{"compound": "BiCu₆O₈", "space_group": "Fm-3m, No. 225", "method": "DFT-HSE06", "calculated E_gap [eV]": 0.63}
{"compound": "Mg₂RhIr", "space_group": "Cm, No. 8", "method": "DFT-r2SCAN", "calculated E_gap [eV]": 0.00}
{"compound": "CrPa₈S₁₇", "space_group": "C2/m, No. 12", "method": "DFT-HSE06", "calculated E_gap [eV]": 0.50}
{"compound": "Ba₂AlUO₆", "space_group": "Fm-3m, No. 225", "method": "r2SCAN+U", "calculated E_gap [eV]": 2.85}
{"compound": "PdSe₂", "space_group": "C2/c, No. 15", "method": "DFT-HSE06", "calculated E_gap [eV]": 0.70, "experiment": "PdSe2 (layered pentagonal, Pbca): band gap 0.49 eV (300 K, photoconductor spectral response)"}
{"compound": "Al₂GeSe₄", "space_group": "Cccm, No. 66", "method": "DFT-HSE06", "calculated E_gap [eV]": 2.16}
{"compound": "Y2Cu2Ag", "space_group": "P4/mbm", "method": "DFT-r2SCAN", "calculated E_gap [eV]": 0.00}
{"compound": "PbHSe", "space_group": "P21/c", "method": "DFT-HSE06", "calculated E_gap [eV]": 1.82}
{"compound": "NaPdF₄", "space_group": "P2₁/c, No. 14", "method": "DFT-HSE06", "calculated E_gap [eV]": 2.58}
{"compound": "L21 PrAu₂In", "method": "DFT-r2SCAN", "remark": "4f levels left out", "calculated E_gap [eV]": 0.00}
{"compound": "WC-type NbN", "method": "DFT-HSE06", "calculated E_gap [eV]": 0.00, "experiment": "NbN (Fm-3m): band gap 0 eV (a metal, no gap)"}
{"compound": "Fr2VTeSe2", "space_group": "C2/m", "method": "DFT-HSE06", "calculated E_gap [eV]": 2.01}
{"compound": "CaYPd₆", "space_group": "P4/mmm, No. 123", "method": "DFT-r2SCAN", "calculated E_gap [eV]": 0.00}
{"compound": "Sc4SiAsSe2", "space_group": "P2/m", "method": "DFT-r2SCAN", "calculated E_gap [eV]": 0.00}
{"compound": "Y₂ScIn₃", "space_group": "P4/mmm, No. 123", "method": "DFT-r2SCAN", "calculated E_gap [eV]": 0.00}
{"compound": "ZrTiCo₄", "space_group": "F-43m, No. 216", "method": "DFT-r2SCAN", "calculated E_gap [eV]": 0.00}